Simulation summary

formula & symmetry & theory & V/N [A^3/atom] & experiment \\
\hline
antiperovskite manganese copper nitride & No. 221 & r2SCAN & 12.2 & - \\
Pd$_{2}$SbI$_{2}$ & No. 160 & PBE & 28.5 & - \\
RbZr4S8 & I4/m & r2SCAN+rVV10 & 24.1 & - \\
BiCuBr (bismuth copper bromide) & No. 166 & r2SCAN+rVV10 & 27.8 & - \\
SnIr$_{2}$Se$_{2}$S & No. 6 & r2SCAN+rVV10 & 19.0 & - \\
LiSrSb (lithium strontium antimonide) & No. 62 & r2SCAN & 27.5 & volume 27.29 Å³/atom (diffraction) \\
MgHgAsO$_{4}$ & No. 2 & r2SCAN+rVV10 & 14.0 & - \\
Ca$_{4}$Bi$_{2}$Te$_{3}$Br$_{2}$ & No. 164 & r2SCAN+rVV10 & 33.9 & - \\